r2SCAN+U gives Ca2MnO7P [Cm] a conduction-band effective mass along a of 1.6 m₀, an effective electron mass along c* of 9.3 m₀ and an electron effective mass m_e* along the b direction of 9.5 m₀.
r2SCAN gives the 119Sn Mössbauer spectrum of Ca2Pd4ScSn3 [P-4m2] a ⟨δ⟩ relative to CaSnO3 or SnO2 of 1.71 mm/s.
r2SCAN predicts that B6Co12Y [R-3m] has a shortest Co–B distance of 2.01 Å and a shortest Y–B distance of 3.00 Å.
r2SCAN+rVV10 predicts that Ag4AsSb3Sr2 [P-4m2] has a reflectance trough wavelength of 630 nm and a reflectivity at the dip of 30 %.
HSE06 gives CuF3Hg [P-1] a maximum absolute local magnetic moment on Cu (atomic-sphere integration) of 0.82 μ_B.
r2SCAN+rVV10 gives Li2PRbSe4 [I-42m] a distance to the convex hull of 4 meV/atom, an E_coh of 3.26 eV per atom and a ρ of 3.65 g/cm³.
r2SCAN predicts that Mg5TaIr6 [Immm] has a L* of 78, an a* coordinate in CIELAB color space of -1, a b* of 5 and a metric chroma C*_ab of 6.
r2SCAN gives CaO3Ti [R-3] an electron DOS mass m_de of 11 m₀, an effective density of states at the conduction band edge at room temperature of 8.6e+20 cm⁻³, an energy separation to the next conduction band of 0.06 eV, a hole mass of 3.0 m₀, a density-of-states mass m_d* for holes of 13 m₀ and an effective density of states in the valence band at room temperature of 1.2e+21 cm⁻³.
r2SCAN gives RbCoScS3 [P21/m] an E(VB) − E(VB−1) in the spin channel of the valence-band maximum of 0.00 eV.
r2SCAN+rVV10 gives C15H10CdO6 [P2/c] an average QTAIM charge of Cd of 1.42 e, an average QTAIM charge of H of 0.20 e, an average QTAIM charge of C of 0.27 e and an average QTAIM charge of O of -1.24 e.
r2SCAN predicts that SrRhSn3 [I4mm] has a second-order elastic constant C11 of 107 GPa, a second-order elastic constant C12 of 43.2 GPa, a second-order elastic constant C13 of 56.4 GPa, a second-order elastic constant C33 of 110 GPa, a second-order elastic constant C44 of 21.9 GPa and a second-order elastic constant C66 of 28.3 GPa.
r2SCAN+U gives La3Mn2O14Sb3 [R-3m] a first-order pressure coefficient of the electronic gap of 5.4 meV/GPa, a calculated hydrostatic deformation potential of the gap (dE_g/dlnV) of -0.88 eV, a calculated logarithmic volume derivative of the minimum direct bandgap of -0.88 eV, a fractional change in magnetic moment per fractional change in volume of 0.03 and a hydrostatic bulk modulus of 163 GPa.
r2SCAN+rVV10 gives GeLa8P5 [I-4] (remark: metallic, and in good metals electrons carry most of the heat) a B/G ratio of 1.98, a longitudinal acoustic velocity of 4.37 km s⁻¹, a transverse sound velocity of 2.40 km s⁻¹, a Debye-averaged speed of sound of 2.68 km s⁻¹, a θ_D of 268 K and a lower limit of lattice thermal conductivity of 0.58 W m⁻¹ K⁻¹.
HSE06 gives ClF5Rb2Re [I4mm] a calculated E_g (direct) of 3.91 eV.
r2SCAN gives CrMoNi6 [Fmmm] a magnetic moment of 0.00 μB/atom.
r2SCAN+rVV10 predicts that HO4PSn [P21/c] has a density-of-states mass m_d* for holes of 1.5 m₀, an effective density of states in the valence band at room temperature of 4.7e+19 cm⁻³ and a VB1–VB2 splitting of 0.23 eV.
r2SCAN gives Ge2IrZr2 [C2/m] an imaginary part of the dielectric constant due to interband transitions at 0.5 eV of 38, an imaginary part of the dielectric constant due to interband transitions at 0.75 eV of 31, an imaginary part of the dielectric constant due to interband transitions at 1 eV of 28, an imaginary part of the dielectric constant due to interband transitions at 1.25 eV of 24, an imaginary part of the dielectric constant due to interband transitions at 1.5 eV of 23 and an imaginary part of the dielectric constant due to interband transitions at 2 eV of 22.
r2SCAN predicts that NbPd6Sb [P4/mmm] has a per-atom electron population of the occupied Sb(5p) states of 3.3 and an E_F-referenced center of mass of the occupied Sb 5p partial DOS of -4.35 eV.
r2SCAN gives AuCa4N2Sn [Amm2] an atomic volume of 21.0 Å3/atom.
r2SCAN gives YPtAl11 [C2/m] a ħω_p (intraband, unscreened) of 5.93 eV, an unscreened plasma energy (minimum over polarisation directions) of 4.86 eV, a lowest plasmon excitation energy of 15.95 eV, a plasmonic FOM (−Re ε/Im ε) at 633 nm of 0.91, a solar energy absorption of an opaque layer of 21 % and a visible light transmission (VLT) through a 10 nm film of 13 %.
r2SCAN gives Al3Co [P42/mnm] a shortest Co–Al distance of 2.34 Å.
r2SCAN gives AgGeLi4 [Cmcm] an electric field gradient (EFG) V_zz at silver nuclei of -7.24 ×10²¹ V/m², a silver electric field gradient (EFG) asymmetry parameter of 0.59, an electric field gradient (EFG) V_zz at germanium nuclei of 6.57 ×10²¹ V/m², a germanium electric field gradient (EFG) asymmetry parameter of 0.26, a magnitude of C_Q(Ge) of 31.1 MHz and a frequency of the uppermost Ge NQR line of 5.16 MHz.
r2SCAN+rVV10 gives Tl2ScPaTe4 [P2/m] a formation energy from the elements of -0.90 eV per atom.
r2SCAN gives FeV3 [P4/mmm] an imaginary part of the dielectric constant due to interband transitions at 0.5 eV of 80, an imaginary part of the dielectric constant due to interband transitions at 0.75 eV of 55, an imaginary part of the dielectric constant due to interband transitions at 1 eV of 45, an imaginary part of the dielectric constant due to interband transitions at 1.25 eV of 41, an imaginary part of the dielectric constant due to interband transitions at 1.5 eV of 32 and an imaginary part of the dielectric constant due to interband transitions at 2 eV of 30.
r2SCAN+rVV10 gives Ba7InSb2O2 [I4/mmm] a magnitude of C_Q(Sb) of 78.8 MHz, a frequency of the uppermost Sb NQR line of 23.5 MHz, an electric field gradient (EFG) V_zz at oxygen nuclei of 3.52 ×10²¹ V/m², an oxygen electric field gradient (EFG) asymmetry parameter of 0.01, a magnitude of C_Q(O) of 2.18 MHz and a frequency of the uppermost O NQR line of 0.655 MHz.
r2SCAN+U gives Cl7Np2Tl [C2/m] a Np-projected spin moment magnitude from a calculation with spin-orbit coupling of 3.57 μ_B and a total m_s (with SOC) of 7.76 μB per formula unit.
r2SCAN predicts that TiFeRh4Zn2 [P4/mmm] has a fractional change in magnetic moment per fractional change in volume of 0.58 and a hydrostatic bulk modulus of 210 GPa.
r2SCAN+U gives Cu2MnO7Sr2Y [Ima2] a second-order elastic constant C11 of 196 GPa, a second-order elastic constant C12 of 68.8 GPa, a second-order elastic constant C13 of 65.3 GPa, a second-order elastic constant C22 of 251 GPa, a second-order elastic constant C23 of 92.5 GPa and a second-order elastic constant C33 of 257 GPa.
r2SCAN+rVV10 gives Cs3AuCl2 [Immm] a CBM effective mass of 1.10 m₀.
r2SCAN+rVV10 predicts that C4H8AgNO3S2 [P21/c] has an atomic volume of 10.9 Å3/atom. Experimentally, it has a volume of 11.59 Å³/atom (296 K, diffraction).
r2SCAN+rVV10 gives C3H5N9O3 [P21] a shortest H–O distance of 0.97 Å, a shortest H–N distance of 1.06 Å, a shortest C–H distance of 1.09 Å, a shortest O–N distance of 1.22 Å, a nearest-neighbour N–N distance of 1.30 Å and a shortest C–N distance of 1.32 Å.
r2SCAN gives CuSSe [P213] a reflectance at a wavelength of 450 nm of 37 %, a reflectance at a wavelength of 550 nm of 25 %, a reflectance at a wavelength of 633 nm of 11 % and a reflectance at a wavelength of 650 nm of 10 %.